Calculated properties

| crystal | symmetry | system | theory | remark | result | measured |
|---|---|---|---|---|---|---|
| Dy2O3 | R-3m | - | HSE06 hybrid DFT | 4f levels left out | computed VBM–CBM gap 5.05 eV | Dy2O3 (Ia-3): band gap 5.0 eV |
| BC9N2 | Pm | - | r2SCAN+rVV10 | - | formation energy per atom -0.11 eV atom⁻¹ | - |
| AgMg8Cd7Te16 | P-4 | - | r2SCAN meta-GGA | - | K0 39 GPa | - |
| GaBaC3 | P6/mmm | - | r2SCAN+rVV10 | - | computed VBM–CBM gap 0.00 eV | - |
| Zr2Sc2GeS8 | C2/m | - | r2SCAN meta-GGA | - | K0 46 GPa | - |
| GaTi6C | R-3 | - | r2SCAN meta-GGA | - | formation energy per atom -0.38 eV atom⁻¹ | - |
| Cu2SbAsTe2 | Pmn21 | - | r2SCAN meta-GGA | - | formation energy per atom -0.08 eV atom⁻¹ | - |
| W2Nb7CsSi18N36 | P-6m2 | - | r2SCAN meta-GGA | - | crystal density 4.10 g/cm³; decomposition energy (negative if stable) 65 meV atom⁻¹; atomization energy per atom 6.13 eV atom⁻¹ | - |
| V7YS14 | P-3 | - | r2SCAN meta-GGA | the magnetic order is undecided | net spin moment 0.45 μB/atom | - |
| GaPd2KSe4 | P4/nmm | elements: metals | HSE06 hybrid DFT | - | lowest antisite pair formation energy 1.54 eV | - |
| In26NaAs26I | R3m | - | HSEsol | - | crystal density 5.58 g/cm³ | - |
| Ba3As2O8 | R-3m | - | HSE06 hybrid DFT | - | mean atomic volume 15.9 Å³ per atom | volume 15.63 Å³/atom (diffraction) |
| ThSc8Ge2S8 | P2/m | helium in an interstitial position | r2SCAN meta-GGA | - | binding energy Eb of one inserted He atom -0.27 eV; relaxation volume of one He interstitial 2.5 Å³; Δμ_tot of the cell upon incorporation of a single He atom 0.00 μ_B | - |
| Co8V5Ti3Li3Si8 | Pmm2 | - | TASK | - | computed TASK lowest direct band gap minus fundamental band gap 0.27 eV | - |
| ZnAl4As4Te | Cmc21 | - | HSE06 hybrid DFT | - | computed direct band gap 2.38 eV | - |
| (10-11)-oriented Cu3Li surface | P63/mmc | - | r2SCAN meta-GGA | - | surface energy σ 1.32 J/m² | - |